compound  space group  case  functional  remark  volume [Å³/atom]  experiment
monoclinic TiSi3O8  #10  +1.5% (001) biaxial strain  revTPSS  -  8.7  -
hexagonal ReSTe  #187  -  rev-vdW-DF2  -  21.1  ReSTe (F-43m): volume = 21.19 Å³/atom (diffraction)
tetragonal Hf3Ge2  #127  -  SG4  -  18.3  -
rhombohedral Pd3Si4  #166  -  MACE-MPA-0 (machine-learned potential)  -  16.0  -
trigonal InAl5P3Sb3  #156  -0.8% (0001) biaxial strain  mBEEF  -  25.1  -
tetragonal PdAu6Ga  #139  -  PBEsol  -  16.5  -
cubic VMn2  #227  -  MACE-MPA-0 (machine-learned potential)  -  11.7  -
tetragonal Ta4FeIr3  #139  -  HSE06  -  15.4  -
SrGa2Te4  Cccm  -  PBEsol  -  32.0  volume = 32.54 Å³/atom (diffraction)
orthorhombic KBiHf2O6  #38  -  PET-OMat-S (machine-learned potential)  -  14.4  -
RbICl6  R-3m  -  PET-MAD-S 1.6 (machine-learned potential)  -  31.2  -
orthorhombic barium titanate  #38  -  rigid-ion Morse (force field)  doubtful  12.8  volume = 12.87 Å³/atom (diffraction)
B20 PtAl  #198  -  PBEsol  -  14.4  -
MAX-phase Ti2AlN  -  -  r2SCAN  -  13.1  -
orthorhombic NbMo2Pt2Al4  #21  under 4 GPa  PBEsol  -  15.0  -
hexagonal Ti4InN2S  #187  -  PBEsol  -  12.9  -
tetragonal Fe5GaIn2  #123  under 20 GPa  r2SCAN  -  12.8  -
monoclinic Fe2Li6CuAg  #8  -  PBEsol  -  14.1  -
rhombohedral CaBi2SnO6  #146  -  PBEsol  -  14.7  -
rhombohedral Al6Si5  #167  under 20 GPa  PBEsol  -  15.9  -
triclinic C10H8Br2F2Sb2Pt  #2  -  rVV10  -  13.6  -
Mg2Pb2SnSe5  I4/mmm  at 8 GPa  PBEsol  -  22.4  -
CaO  Pm-3m  at 4 GPa  PBEsol  -  11.7  CaO (Fm-3m) at ambient pressure: volume = 13.91 Å³/atom (diffraction)
orthorhombic manganese tetraboride  #58  uniaxial [100] strain of +2.25%  PBEsol  -  7.2  unstrained MnB4 (C2/m): volume = 7.33 Å³/atom (diffraction)
monoclinic CrO2Cl2  #4  under 0.5 GPa  r2SCAN+D3(BJ)  -  19.8  -
orthorhombic Y6Ir3CoNi2Zn3  #44  uniaxial [001] strain of -0.75%  PET-MAD-S 1.6 (machine-learned potential)  -  19.1  -
CoPtNi2Ag4  I4mm  -  EAM (force field)  -  14.6  -
HgCd3Se4  R3m  -  PBEsol  -  28.4  -
rhombohedral Pd2S3  #148  -  r2SCAN  -  18.5  -
cubic Cs2NaIrO6  #225  -  r2SCAN  -  16.3  -
TiTaIrNi5  Pmm2  -1% biaxial strain in the (010) plane  HSE06  -  12.1  -
orthorhombic Sr2CaBi2  #36  -  PBEsol  -  36.8  -